Calculated properties

r²SCAN+rVV10 predicts that Si_Pb in rock-salt lead monoselenide (doped with 6.25% silicon) has a lattice constant a of 6.135 Å, a mean distance from the doped site to its 6 nearest neighbours of 2.981 Å and a change in volume per atom of -0.636 %.
vdW-DF-cx gives neutral V_In (12-fold site) in In7Pt2Ca (I4/mmm, tetragonal) (relative to the pure elements, supercell of 30 atoms) (remark: doubtful: it includes the strain energy of another functional's geometry) a defect formation energy of 1.32 eV.
DFT-r2SCAN gives As substituting for Te (next to 4 Ag and 2 Sb) in Ag3SbTe4 (C2/m) (1 in 12) a density of states within about 0.4 eV of the Fermi level of 0.424 states/eV per atom.
DFT-PBEsol gives Si_Co in AlCoMn2 (F-43m, cubic) (site fraction 1/8) (remark: doubtful) a calculated gap between filled and empty levels of 0.027 eV.
DFT-r2SCAN gives Al2CoSi2 (C2/m, monoclinic) a density of states within about 0.2 eV of the Fermi level of 0.271 states/eV per atom.
vdW-DF-C09 predicts that neutral V_Al (site 4 of 9) in Al9NiPt5 (P3m1, trigonal) (relative to the pure elements, supercell of 45 atoms) (remark: doubtful: it includes the strain energy of another functional's geometry) has a defect formation energy of 2.49 eV.
DFT-r2SCAN predicts that the (11-20) face of Al3InP2As2 (R3m, rhombohedral) (slab thickness = 4.0 Å) has an ionization energy of 5.97 eV.
DFT-HSE06 predicts that a neutral H interstitial in BaPdRhGe2 (I-4m2) (25-atom cell) has a density of states within about 0.4 eV of the Fermi level of 0.462 states/eV per atom.
DFT-HSE06 gives the (110) face of Cu7Rh3 (C2/m, monoclinic) (slab thickness = 10.5 Å) a calculated band gap of 0.00 eV.
DFT-PBEsol predicts that the (100) face of MoNb (P4/nmm, tetragonal) (slab thickness = 9.0 Å) (remark: doubtful) has a density of states within about 0.2 eV of the Fermi level of 0.921 states/eV per atom.
optB88-vdW predicts that Ca4AsP7 (Cm) has a volume of 20.9 Å³/atom.
DFT-PBEsol gives AgMgSr6 (I4/mmm, tetragonal) a bulk modulus of 17 GPa.
vdW-DF3-opt2 gives a slab model of the (11-20) surface of Sr2Ba5 (~10 Å thick ({110} of the parent cubic lattice)) a density of states within about 0.2 eV of the Fermi level of 1.295 states/eV per atom.
DFT-PBEsol gives a (110) film of YSc2Cu (about 8 Å thick (on the ordered crystal's own axes), with Hf for the outermost Sc) a net moment of 0.11 μB/atom.
DFT (LDA) predicts that CsCl-type ruthenium monoaluminide has a calculated band gap of 0.00 eV. Experimentally, it has a band gap of 0 eV (metallic, no gap).
DFT-r2SCAN predicts that the (100) face of VNb2HfC4 (I4/mmm, tetragonal) (slab thickness = 4.4 Å) has a work function of 3.21 eV.
DFT-HSE06 predicts that the (001) surface of ScCo4Sn2Ge4 (I-42m) (12.4 Å film) (remark: doubtful: it includes the strain energy of another functional's geometry) has a surface energy of 1.48 J/m2.
DFT-PBEsol predicts that neutral Ir_i in Ir2SrSi2 (I4/mmm, tetragonal) (25-atom supercell) has a density of states within about 0.4 eV of the Fermi level of 0.277 states/eV per atom.
DFT-PBEsol gives the (101) face of Rh3BSn (P4/mbm, tetragonal) (slab thickness = 10.2 Å) a surface energy of 2.26 J/m2.
DFT-PBEsol predicts that the (100) face of Ni2SmGe2 (I4/mmm, tetragonal) (slab thickness = 8.1 Å) has a surface energy of 1.41 J/m2.
DFT-HSE06 gives N substituting for P in In3Al3PAs5 (P1) (1 in 4) (remark: doubtful: it includes the strain energy of another functional's geometry) a substitution energy of 1.19 eV.
r²SCAN+rVV10 predicts that CoAgAl2 (Cmme) has an energy of formation of -0.17 eV/atom.
rVV10 predicts that a 2D slab of orthorhombic silicon diphosphide (Pnma, orthorhombic) (thickness of 2 layers) has an ionization energy of 5.69 eV.
r²SCAN+SOC predicts that the (10-10) face of CrAgTe2 (R-3m, rhombohedral) (slab thickness = 3.4 Å) has a work function of 5.15 eV.
DFT (LDA) gives neutral V_Sb in elpasolite NaCs2SbCl6 (relative to the pure elements, supercell of 40 atoms) (remark: doubtful: it includes the strain energy of another functional's geometry) a defect formation energy of 5.87 eV.
DFT-HSE06 gives Na substituting for Sr in SrCa2Cu2 (P4/mbm) (1 in 6) (remark: doubtful: it includes the strain energy of another functional's geometry) a substitution energy of 0.06 eV.
PBEsol+SOC gives Co2MgP2 (Fmmm, orthorhombic) a density of states within about 0.4 eV of the Fermi level of 0.556 states/eV per atom.
DFT (LDA) predicts that Al_Si in PtSi2 (Pnnm, orthorhombic) (site fraction 1/16) has a density of states within about 0.4 eV of the Fermi level of 0.347 states/eV per atom.
BEEF-vdW predicts that AlInSe2 (Cc, monoclinic) has a mean electron mass of 0.27 m_e.
DFT (LDA) predicts that the (010) face of double perovskite strontium yttrium tantalate (slab thickness = 5.9 Å) has a calculated smallest direct gap of 3.352 eV. Experimentally, bulk Sr2YTaO6 (P21/c) has an optical gap of 4.7 eV (at room temperature, from the onset of optical absorption).
DFT-r2SCAN predicts that a neutral Te-on-S antisite in Pb2SnS2Te (P-3m1) (24-atom cell, from the pure elements) has a defect formation energy of 0.43 eV.
rMS-RPBEl predicts that C substituting for N in WN (Pm-3m) (1 in 12) (remark: doubtful: it includes the strain energy of another functional's geometry) has a substitution energy of 1.81 eV.